First-principles data

At the HSE06 level, BiMg2O2(PO4) in #63 shows a calculated Eg (direct) of 5.08 eV.

According to HSE06, AlGeAs in #160 has a calculated Eg (direct) of 1.43 eV.

At the r²SCANh level, BiInTe in #62 shows a calculated Eg (direct) of 1.29 eV, a theoretical density of 6.92 g/cm3 and an E_compound − E_competing phases of -10 meV per atom.

According to HSE06, SrCaYBiO6 in #2 has a calculated Eg (direct) of 4.00 eV and a calculated band gap with SOC of 3.85 eV.

At the HSE06 level, chalcopyrite MgSiAs2 shows a calculated Eg (direct) of 1.80 eV. Experiment gives it a band gap of 1.83 eV.

At the HSE06 level, AgIn2SbTe2 in #119 shows a calculated Eg (direct) of 0.45 eV.

According to HSE06, AgCuZnSiTe4 in #82 has a calculated Eg (direct) of 0.95 eV and a calculated band gap with SOC of 0.72 eV.

At the HSE06 level, Ag2CdZn3Ga2S8 in P1 shows a calculated Eg (direct) of 2.71 eV.

At the HSE06 level, SmIO5 in #15 (remark: 4f levels left out) shows a calculated Eg (direct) of 3.34 eV.

According to HSE06, monazite-type BiPO4 has a calculated Eg (direct) of 5.42 eV.

At the HSE06 level, K3LaTe2O9 in #194 shows a calculated Eg (direct) of 4.75 eV.

According to HSE06, SrTa2O6 in Pnma has a calculated Eg (direct) of 4.82 eV, a calculated band gap with SOC of 4.81 eV, a theoretical density of 7.63 g/cm3 and an E_compound − E_competing phases of -28 meV per atom. In experiments on SrTa2O6 (Pnma), the band gap is 4.4 eV (orthorhombic).

At the HSE06 level, Rb2BaO2 in #60 shows a calculated Eg (direct) of 2.62 eV.

At the r²SCAN+U level, antipovite (Cu5O2(PO4)2) shows a calculated Eg (direct) of 2.00 eV.

At the HSE06 level, Bi2OS2 in C2/m shows a calculated Eg (direct) of 2.15 eV. Measurements on Bi2OS2 (P4/nmm) find an optical gap of 0.99 eV (from a Tauc plot that assumes a direct transition, at an unstated temperature, by diffuse reflectance, on a powder).

According to r²SCAN+U, monoclinic CuF2 has a calculated Eg (direct) of 3.09 eV.

At the r²SCAN+U level, Li2VF4 in Imma shows a calculated Eg (direct) of 3.53 eV.

According to r²SCANh, Hg2GeSiP4 in #82 has a calculated Eg (direct) of 1.52 eV, a calculated band gap with SOC of 1.51 eV, a theoretical density of 6.01 g/cm3 and an E_compound − E_competing phases of 0 meV per atom.

At the HSE06 level, Cs2CrO4 in #62 shows a calculated Eg (direct) of 4.68 eV.

At the HSE06 level, CdZn2Te3 in Cc shows a calculated Eg (direct) of 2.00 eV and a calculated band gap with SOC of 1.70 eV.

At the HSE06+D3 level, Sr2Mg(BO3)2 in #12 shows a calculated Eg (direct) of 6.67 eV, a theoretical density of 4.36 g/cm3 and an E_compound − E_competing phases of -19 meV per atom. Measurements on Sr2Mg(BO3)2 (C2/m) find an optical gap of 7.21 eV (single crystal, UV cut-off edge in transmission).

At the HSE06 level, CdBe2Se3 in #36 shows a calculated Eg (direct) of 3.44 eV.

According to r²SCANh, Dy2MnPdO6 in #14 (remark: 4f levels left out) has a calculated Eg (direct) of 2.02 eV.

At the HSE06 level, CuGa2AsTe2 in I-4m2 shows a calculated Eg (direct) of 0.93 eV.

At the r²SCAN+U level, CuZnW2O8 in #1 shows a calculated Eg (direct) of 2.17 eV.

According to HSE06, CdBeS2 in #122 has a calculated Eg (direct) of 3.56 eV.

According to HSE06, stannite-type CuZn2GaS4 has a calculated Eg (direct) of 2.63 eV.

At the r²SCAN+U level, SrBiMnFeO6 in #146 shows a calculated Eg (direct) of 1.74 eV.

At the r²SCAN+rVV10 level, AgInSeS in #24 shows a calculated Eg (direct) of 0.60 eV.

According to HSE06, MgCd3Te4 in Amm2 has a calculated Eg (direct) of 1.91 eV.

At the HSE06 level, KY2CuS4 in #63 shows a calculated Eg (direct) of 2.13 eV, a theoretical density of 3.71 g/cm3 and an E_compound − E_competing phases of -15 meV per atom.

At the HSE06 level, SnSe2 in #122 shows a calculated Eg (direct) of 2.19 eV. In experiments on SnSe2 (CdI2 type, P-3m1), the smallest direct gap is 1.62 eV (single crystal, 300 K, forbidden direct transitions, optical absorption edge).